Simulation summary

1. ZnSnSi2O7 (space group No. 15): HSE06 computed largest energy gap near the Fermi level 4.835 eV, computed E_gap (HOMO-LUMO) 4.835 eV
2. RbK2TlCl4 (space group No. 10), sulfur replacing chlorine (S_Cl) (next to 3 K, 1 Rb and 2 Tl), 1 out of 16: r²SCAN computed largest energy gap near the Fermi level 3.250 eV, computed E_gap (HOMO-LUMO) 0.505 eV
3. wurtzite GaAs (space group P63mc), Li substituting for Ga, 1 in 18: HSE06 computed largest energy gap near the Fermi level 1.211 eV, computed E_gap (HOMO-LUMO) 0.000 eV; vs measured: undoped GaAs (sphalerite, F-43m): band gap = 1.42 eV (298 K)
4. hexagonal ZnTe (space group No. 186): PBEsol0 computed largest energy gap near the Fermi level 2.832 eV, computed E_gap (HOMO-LUMO) 2.832 eV; vs measured: ZnTe (P63mc): band gap = 2.3 eV (nanostructure, micro-photoluminescence of single nanowires at room temperature)
5. Sr5Cu2O8 (space group I4/mmm): PBE0 computed largest energy gap near the Fermi level 2.770 eV, computed E_gap (HOMO-LUMO) 2.770 eV
6. ordered In0.5Ga0.5F3 (space group No. 148), cadmium replacing indium (Cd_In), 1 out of 4: PBEsol computed largest energy gap near the Fermi level 4.131 eV, computed E_gap (HOMO-LUMO) 0.000 eV
7. pyrochlore La2Sn2O7, barium replacing lanthanum (Ba_La), 1 out of 8: PBEsol (remark: doubtful: the moment doesn't fit the electron count, so bands are partly filled on this k-mesh) computed largest energy gap near the Fermi level 2.799 eV, computed E_gap (HOMO-LUMO) 0.000 eV; vs measured: undoped La2Sn2O7 (cubic, Fd-3m): optical gap = 3.93 eV (hydrothermal powder, 13 nm crystallites, from absorption edge, UV-vis diffuse reflectance)
8. Al3PO7 (space group No. 160): r2SCANh computed largest energy gap near the Fermi level 7.229 eV, computed E_gap (HOMO-LUMO) 7.229 eV
9. Ga18TeSe11S6 (space group P31m): SCAN computed largest energy gap near the Fermi level 1.291 eV, computed E_gap (HOMO-LUMO) 1.291 eV
10. Cd2Zn2S3Se (space group Fmm2), neutral S vacancy (site 2 of 2), 32-atom cell: PBEsol computed largest energy gap near the Fermi level 1.335 eV, computed E_gap (HOMO-LUMO) 1.335 eV
11. ordered Cd0.25Zn0.75O (space group No. 4), neutral oxygen vacancy (V_O) (site 3 of 4), 32-atom simulation cell: r2SCAN+rVV10 computed largest energy gap near the Fermi level 1.776 eV, computed E_gap (HOMO-LUMO) 1.776 eV; vs measured: Cd0.25Zn0.75O (alloy, P63mc): band gap = 2.46 eV (film, near-band-edge luminescence)
12. W3MoS2Se6 (space group No. 187): r2SCAN+rVV10 computed largest energy gap near the Fermi level 0.879 eV, computed E_gap (HOMO-LUMO) 0.879 eV
13. LaTiNO2 (space group No. 1): r2SCAN+D3(BJ)-ATM computed largest energy gap near the Fermi level 1.555 eV, computed E_gap (HOMO-LUMO) 1.555 eV
14. trirutile MgBi2O6, arsenic replacing bismuth (As_Bi), with 6.25% arsenic: HISS+SOC computed largest energy gap near the Fermi level 2.361 eV, computed E_gap (HOMO-LUMO) 2.361 eV; vs measured: undoped MgBi2O6 (P42/mnm): optical gap = 1.8 eV (diffuse reflectance)
15. FrTl3I4 (space group No. 65): HSE12 computed largest energy gap near the Fermi level 3.453 eV, computed E_gap (HOMO-LUMO) 3.453 eV
16. GeBi2Te4 (space group No. 166), rhodium replacing germanium (Rh_Ge), 1 out of 4: vdW-DF3-opt1 computed largest energy gap near the Fermi level 0.268 eV, computed E_gap (HOMO-LUMO) 0.000 eV; vs measured: undoped GeBi2Te4 (R-3m): band gap = 0.23 eV
17. ordered Ge0.2Si0.8 (space group No. 88): HSE06 computed largest energy gap near the Fermi level 1.110 eV, computed E_gap (HOMO-LUMO) 1.110 eV; vs measured: Ge0.2Si0.8 (alloy, amorphous): optical gap = 1.62 eV (film, hydrogenated (a-Si1-xGex:H), glow discharge)
18. Fe2P2O7 (space group No. 14), neutral interstitial copper atom (Cu_i), 44-atom simulation cell: HSE06 (remark: doubtful) computed largest energy gap near the Fermi level 1.645 eV
19. Mg2GaPN4 (space group No. 31), copper replacing magnesium (Cu_Mg), with 25% copper: B1WC computed largest energy gap near the Fermi level 1.900 eV, net μ_spin per cell 1 μ_B, maximum local spin moment 0.540 μ_B
20. LaAuOS (space group No. 67), neutral lanthanum on the gold site (La_Au), 32-atom simulation cell: DD-RSH-CAM+SOC computed largest energy gap near the Fermi level 1.005 eV, computed E_gap (HOMO-LUMO) 1.005 eV
21. Ga4Al3P4As3 (space group Cm), neutral P-on-Ga antisite (site 3 of 4), 42-atom cell: PBEsol computed largest energy gap near the Fermi level 0.775 eV, computed E_gap (HOMO-LUMO) 0.251 eV
22. rocksalt MgSe (space group No. 225), silicon replacing selenium (Si_Se), 1 out of 27: MS-B86bl computed largest energy gap near the Fermi level 0.815 eV, computed E_gap (HOMO-LUMO) 0.000 eV; vs measured: undoped MgSe (zincblende, F-43m): band gap = 4.0 eV
23. BaSr8As6 (space group No. 148), neutral barium on the strontium site (Ba_Sr) (12-fold site), 30-atom simulation cell: HSE06 computed largest energy gap near the Fermi level 1.064 eV, computed E_gap (HOMO-LUMO) 1.064 eV
24. GaAlPAs (space group No. 156), neutral arsenic on the aluminum site (As_Al), 36-atom simulation cell: AK13 computed largest energy gap near the Fermi level 1.014 eV, computed E_gap (HOMO-LUMO) 1.014 eV